We ran PBE+D3 on a free-standing 2D crystal of Al₂BN₃ (+1% biaxial strain in its plane) and found that its strain-induced change in total energy is 5.603 meV/atom and its average in-plane stress σ2D (+ tensile, − compressive) is 2.344 N/m.

We ran DFT-LDA on tetradymite-type Sb₂SeTe₂ (-2% biaxial strain in the (0001) plane) and found that its cell volume per atom is 29.0 Å³/atom. In experiments on unstrained Sb2SeTe2 (R-3m), the volume is 30.32 Å³/atom (302 K, diffraction).

We ran MACE-MPA-0 (machine-learned potential) on tetragonal SMoO₆ (P4/mmm) and found that its elastic stiffness constant C44 is 79.89 GPa.

We ran EAM (force field) on orthorhombic Fe₂PdNi (Pmm2) and found that its cell volume per atom is 12.5 Å³/atom.

We ran GW (G0W0 from PBE) on alpha-sodium disulfide and found that its calculated E_gap is 2.96 eV.

When monoclinic HgSiO₃ (C2/m) is calculated with HSE06@PBE, the calculated minimum vertical band gap is 2.263 eV.

We ran PBE+D3(BJ) on hexagonal HfMoS₄ (P-6m2) and found that its lowest zone-center optical phonon frequency (negative if imaginary) is 24.43 cm-1.

When tetragonal Ca₂InSbO₆ (P4/mmm) is calculated with MACE-MPA-0+D3(BJ) (machine-learned potential), the E_form is -2.21 eV per atom.

We ran PET-MAD-S 1.6 (machine-learned potential) on InAuPdSn (P3m1) and found that its cell volume per atom is 21.2 Å³/atom.

We ran GGA-PBEsol on cubic CsMnH₃ (Pm-3m) and found that its bulk modulus B0 is 41 GPa.

We ran GGA-PBEsol on triclinic Na₆AsPS₄Se₄ (P1) (+0.5% biaxial strain in the (001) plane) and found that its cell volume per atom is 22.7 Å³/atom.

When trigonal In₃GaTe₂Se₂ (P3m1) (-1% biaxial strain in the (0001) plane) is calculated with PET-OMAD-S+D3(BJ) (machine-learned potential), the strain-induced change in total energy is 1.335 meV/atom and the average of the two in-plane principal stresses (tension taken as positive) is -0.777 GPa.

We ran RPBE on tetragonal hafnium silicate (I-4m2) (+0.75% biaxial strain in the (001) plane) and found that its cell volume per atom is 11.9 Å³/atom. Measurements on unstrained HfSiO4 (I41/amd) find a volume of 10.73 Å³/atom (diffraction).

When a free-standing 2D crystal of Ba₃SnO₄ is calculated with PW91 (remark: doubtful), the EA is 2.54 eV.

We ran Tersoff (force field) on orthorhombic tridymite (SiO2) (C2221) and found that its cell volume per atom is 15.7 Å³/atom. Experimentally, it has a volume of 15.08 Å³/atom (diffraction).

When Nb2Ti3N5 (I4/mmm) is calculated with r2SCAN meta-GGA, the cell parameter a is 3.053 Å, the c is 21.57 Å, the density ρ is 6.596 g cm⁻³, the mean NN distance is 2.130 Å, the shortest N–neighbor distance in the first coordination shell is 2.086 Å and the longest N–neighbour distance in the first coordination sphere is 2.182 Å.

When monoclinic HfZrCl₄F₄ (P2) is calculated with PBE+D3(BJ), the density ρ is 3.600 g cm⁻³, the mean NN distance is 2.142 Å, the cell parameter a is 5.677 Å, the b-axis lattice constant is 7.036 Å, the c is 5.737 Å and the cell angle beta (conventional cell) is 101.2 degrees.

When CaMgMn2Bi4 (Pmm2) (at 6 GPa) is calculated with DFT-LDA, the cell volume per atom is 22.2 Å³/atom.

When monoclinic AlB₃N₂P₂ (Cm) is calculated with r2SCAN meta-GGA, the calculated minimum vertical band gap is 1.078 eV.

We ran r2SCAN meta-GGA on monoclinic HfTi₃O₈ (C2/m) (+3.6% shear strain between [001] and [010]) and found that its calculated E_gap is 2.32 eV.

We ran GGA-PBEsol on tetragonal KGaSe₂ (I-42d) (+2.4% biaxial strain in the (001) plane, other dimensions held) and found that its calculated minimum vertical band gap is 1.554 eV.

When M'-type lutetium tantalate (+2% uniaxial strain along [010], other dimensions held) is calculated with GGA-PBE, the electron band mass is 2.00 m_0.

We ran GGA-PBEsol on monoclinic Hf₃Ti₄N₇ (C2/m) and found that its Hf-site bond length averaged over the 6 nearest neighbours is 2.196 Å.

When rhombohedral Li₂ZrMoO₆ (R-3) is calculated with GGA-PBE, the calculated E_gap is 2.12 eV.